Computed values

TASK run on K2IrCl2Br4 (space group No. 12) finished: net magnetic moment μ = 0.11 μ_B/atom
HSE run on TiW2 (space group I4/mmm), (110) surface, 11.1 Å film finished: work function φ = 4.88 eV
HSE run on GaSn2Sb (space group No. 122), (110)-oriented surface, 9.0 Å thick layer (remark: doubtful: it includes the strain energy of another functional's geometry) finished: γ_surf = 0.61 J m-2
GGA-PBEsol run on Zr2Fe3Ge (space group No. 194), neutral zirconium-site vacancy, 36-atom supercell finished: mean density of states in a window of roughly ±0.4 eV centred on E_F = 0.712 states/eV per atom, spin polarization near the Fermi level = -11.02 %, cell spin magnetic moment = 24.11 μB, maximum local spin moment = 1.657 μB
HSE06+D3 run on WMoS4 (space group Pc), sheet, 1 layer finished: energy of cleavage = 0.35 J m-2
BLYP run on La3CoSn (space group No. 221), iridium at the cobalt position, 1/8 substitution (remark: doubtful: it includes the strain energy of another functional's geometry) finished: energy of substitution = -1.85 eV
r²SCAN run on ZrIn2Ga (space group No. 139) finished: mean density of states in a window of roughly ±0.2 eV centred on E_F = 0.277 states/eV per atom, mean Fermi speed = 7.928 10⁵ m/s
SevenNet-l3i5 (machine-learned potential) run on CrIr (space group Pmma), (100) surface, 10.4 Å film finished: γ_surf = 2.75 J m-2
GGA-PBEsol run on RaGa2SiSe6 (space group No. 1), neutral hydrogen interstitial defect, 30-atom supercell finished: cell spin magnetic moment = 1 μB, maximum local spin moment = 0.273 μB
EV93 run on In3Al2AsSb4 (space group No. 5), bismuth at the antimony position (site 3 of 4), 1/12 substitution finished: calculated maximum gap around the Fermi energy = 0.425 eV, calculated E_gap (HOMO-LUMO) = 0.425 eV
DFT-LDA run on CaCdI4 (space group C2/m), Br substituting for I (next to 1 Ca and 2 Cd), 1 in 24 (remark: doubtful: it includes the strain energy of another functional's geometry) finished: energy of substitution = -0.37 eV
r²SCAN run on BeIn2GeN4 (space group I-42m) finished: calculated VBM–CBM gap = 1.13 eV
r²SCAN run on Cd4HgS4Se (space group No. 1), chlorine at the sulfur position (site 4 of 4), 1/16 substitution finished: cell length a = 4.225 Å, unit-cell parameter b = 5.969 Å, unit cell dimension c = 11.16 Å, mean dopant-site bond length (CN = 4) = 2.869 Å, relative change in volume per atom = 1.677 %
HSE run on AgHg2AlSe4 (space group I-42m), (100) surface, 12.0 Å film finished: calculated minimum direct band gap = 1.866 eV
HSE run on RbKAu2 (space group Amm2) (remark: doubtful) finished: calculated VBM–CBM gap = 0.31 eV
DFT-LDA run on CaGe2 (space group P-3m1), neutral Ge vacancy (site 3 of 4), 36-atom cell, Ge-rich (remark: doubtful: it includes the strain energy of another functional's geometry) finished: defect formation energy = 2.29 eV
HSE run on YBiO2Se (space group Cmcm) finished: ΔE_mix vs. I4/mmm Bi2O2Se and I4/mmm Y2O2Se = 7.347 meV per atom
r²SCAN run on Sc2IrCo (space group No. 123), titanium at the scandium position, 1/16 substitution (remark: doubtful) finished: cell length a = 4.506 Å, unit cell dimension c = 3.162 Å, mean dopant-site bond length (CN = 8) = 2.679 Å, relative change in volume per atom = -0.730 %
HSE12 run on SrLaGaO4 (space group No. 107), (100)-oriented surface, 7.7 Å thick layer finished: calculated VBM–CBM gap = 4.48 eV
GGA-PBEsol run on MnAl (space group No. 221) finished: cell length a = 2.914 Å, mass density = 5.496 g cm⁻³, mean nearest-neighbour (NN) spacing = 2.524 Å, average distance d_avg from Al to the 8 nearest atoms = 2.524 Å [expt.: a = 2.98 Å (CsCl type); MnAl (τ (L1_0), P4/mmm): density 5.2 g/cm³]
HSE run on BaMgS2 (space group No. 59), (010)-oriented surface, 12.5 Å thick layer finished: ionization potential = 5.19 eV
vdW-DF3-opt1 run on CaPdGa2Ge (space group No. 107), (100)-oriented surface, 4.1 Å thick layer finished: γ_surf = 1.11 J m-2
r2SCAN+SOC run on BaIr2GaSn (space group P4/nmm), (100) surface, 6.6 Å film (remark: doubtful: it includes the strain energy of another functional's geometry) finished: γ_surf = 1.01 J m-2
SCAN+rVV10 run on Ta2RuRhCo2Al2 (space group P-4m2) finished: calculated VBM–CBM gap = 0.00 eV
r2SCAN50 run on CsRbH2Br3Cl (space group No. 5) finished: ΔE_mix vs. I422 CsRbH2Cl4 and I422 CsRbH2Br4 = -8.282 meV per atom
GGA-PBEsol run on MgCd2STe2 (space group No. 71) finished: mean density of states in a window of roughly ±0.4 eV centred on E_F = 0.255 states/eV per atom, Voigt–Reuss–Hill shear modulus = 27.84 GPa, VRH Young's modulus = 72.41 GPa, ν (Hill average) = 0.301, longitudinal acoustic velocity (polycrystalline average) = 3.995 km s⁻¹, S-wave velocity of the polycrystalline material = 2.133 km s⁻¹
r²SCAN run on Sr3Zn11 (space group No. 71), tantalum at the strontium position (17-fold site), 11.1% Ta substitution finished: mean density of states in a window of roughly ±0.4 eV centred on E_F = 0.389 states/eV per atom
HSE12 run on CsH4AlO2F4 (space group No. 15) finished: calculated maximum gap around the Fermi energy = 9.160 eV, calculated E_gap (HOMO-LUMO) = 9.160 eV
optB88-vdW run on Ag2Te2Se (space group No. 2), neutral hydrogen interstitial defect, 30-atom supercell finished: calculated E_gap (HOMO-LUMO) = 0.000 eV
MACE-MPA-0 (machine-learned potential) run on LaCuS2 (space group No. 156) finished: volume per atom = 23.2 Å3/atom [expt.: LaCuS2 (P21/c): volume 20.70 Å³/atom (diffraction)]
HSE run on YB4 (space group No. 127), phosphorus at the boron position (site 1 of 3), 1/32 substitution finished: mean density of states in a window of roughly ±0.4 eV centred on E_F = 0.108 states/eV per atom
SCAN+rVV10 run on ZrBrCl, neutral antisite chlorine on the bromine sublattice in a sheet, 36-atom supercell (remark: doubtful) finished: electron affinity χ = 3.01 eV